formula & symmetry & case & observed & functional & remark & result \\
\hline
SrBiFeNbO$_{6}$ & R3 & - & - & MS2 & - & calculated VBM–CBM gap 0.00 eV \\
MoCo$_{3}$Si$_{2}$ & P4/mmm & - & - & PBEsol+SOC & - & magnetic moment 0.26 μ_B/atom \\
Te$_{2}$Se & P6$_{3}$mc & uniaxial [0001] strain of +1.5% & - & HSE06+D3 & - & atomic volume 30.5 Å³ per atom \\
InCuO & Cmme & under 2.5 GPa pressure & - & optB88-vdW & - & calculated VBM–CBM gap 0.00 eV \\
WSi$_{2}$ & Pnma & - & WSi2 (I4/mmm): volume 13.48 Å³/atom (diffraction) & HSE06 hybrid DFT & - & atomic volume 14.0 Å³ per atom \\
Ir3Co & I4/mmm & -2% uniaxial strain along [001] & - & HSE12s & - & magnetic moment 0.73 μ_B/atom \\
C$_{11}$H$_{13}$ClN$_{2}$O & P$\bar{1}$ & uniaxial [100] strain of +1.5% & - & r2SCAN+D3(BJ) & doubtful & conduction-band effective mass 5.27 m₀ \\
Ca$_{2}$RhAlO$_{6}$ & C2/m & - & - & HSE06 hybrid DFT & - & maximum local spin moment 1.169 μ_B \\